First-principles data

At the r2SCAN level, monoclinic Co5Ni2 in C2/m shows a mean atomic volume of 11 A^3/atom.

At the SCAN+rVV10 level, TaAu4 in I4/mmm shows a mean atomic volume of 17 A^3/atom.

At the PBEsol level, tetragonal In2GaP2Sb in I-4m2 shows a mean atomic volume of 26 A^3/atom.

At the PBEsol level, rhombohedral In5AlP6 in R3 shows a mean atomic volume of 24 A^3/atom.

According to PBEsol, rhombohedral CdHfO3 in R-3 has a mean atomic volume of 13 A^3/atom.

At the GFN1-xTB (tight binding) level, tetragonal ordered AgCl0.5I0.5 in I-42d shows a mean atomic volume of 32 A^3/atom.

At the PBEsol level, orthorhombic Ag2SiTe3 in Cmc21 shows a mean atomic volume of 29 A^3/atom.

According to MACE-MPA-0+D3(BJ) (machine-learned potential), monoclinic CaThI6 in C2/m has a mean atomic volume of 44 A^3/atom.

At the r2SCAN level, BaSr2ReO6 in I4/m shows a mean atomic volume of 16 A^3/atom.

At the r2SCAN level, monoclinic IrBiP in P21/c shows a mean atomic volume of 20 A^3/atom.

In the lab, Gd2OS2 (P21/c) shows a volume of 19.89 Å³/atom (293 K, diffraction). At the r2SCAN level, monoclinic Gd2OS2 in P21/c shows a mean atomic volume of 20 A^3/atom.

At the PBEsol level, cubic PtAg3 in Pm-3m shows a mean atomic volume of 16 A^3/atom.

According to HSE06, VSnO4 in Cmmm has a mean atomic volume of 11 A^3/atom.

At the r2SCAN level, MnCo3Ni4Al8 in I4/mmm (remark: doubtful) shows a mean atomic volume of 12 A^3/atom.

According to PBEsol, orthorhombic CaCu2O3 in Pmmn has a mean atomic volume of 12 A^3/atom.

According to PET-OMat-S (machine-learned potential), tetragonal ZrPd7As2 in I4/mmm has a mean atomic volume of 17 A^3/atom.

According to PBEsol, CoNiCu2 in R-3m has a mean atomic volume of 11 A^3/atom.

According to N12, orthorhombic ZnHg3S2TeSe in Imm2 has a mean atomic volume of 27 A^3/atom.

Experimentally, Ag3Sb (Pmm2) has a volume of 18.93 Å³/atom (diffraction). At the r2SCAN level, hexagonal Ag3Sb in P63/mmc shows a mean atomic volume of 19 A^3/atom.

According to MACE-MPA-0 (machine-learned potential), triclinic In4Sn3O12 in P1 has a mean atomic volume of 13 A^3/atom.

Experiment gives CdCl2 (R-3m) a volume of 24.94 Å³/atom (diffraction). At the r2SCAN level, orthorhombic CdCl2 in Fdd2 shows a mean atomic volume of 30 A^3/atom.

At the MACE-MPA-0 (machine-learned potential) level, cubic U3ReO12 in Im-3m shows a mean atomic volume of 17 A^3/atom.

At the r2SCAN+SOC level, rhombohedral BaPd2Ga in R-3m shows a mean atomic volume of 24 A^3/atom.

At the HSE06+D3 level, monoclinic ordered Sn0.5Ge0.5Se2 in C2/c shows a mean atomic volume of 25 A^3/atom.

At the HSE06 level, orthorhombic SrHfO3 in Cmcm (remark: doubtful: two programs disagree under PBEsol) shows a mean atomic volume of 21 A^3/atom.

At the PBEsol level, EuRu2Si2 in I4/mmm shows a mean atomic volume of 17 A^3/atom.

At the PET-OMat-S (machine-learned potential) level, Fe2PdCo6 in C2/m shows a mean atomic volume of 12 A^3/atom.

According to PBEsol, CsK2InBr4 in I4/mmm has a mean atomic volume of 38 A^3/atom.

At the r2SCAN level, orthorhombic FrAuSe in Cmcm shows a mean atomic volume of 39 A^3/atom.

At the PBEsol level, monoclinic Lu2Hf4C3N3 in P2/m shows a mean atomic volume of 12 A^3/atom.

According to PBEsol, FrLiAg2S2 in C2/m has a mean atomic volume of 31 A^3/atom.

At the OFR2 level, tetragonal In2BiSb in P4mm shows a mean atomic volume of 29 A^3/atom.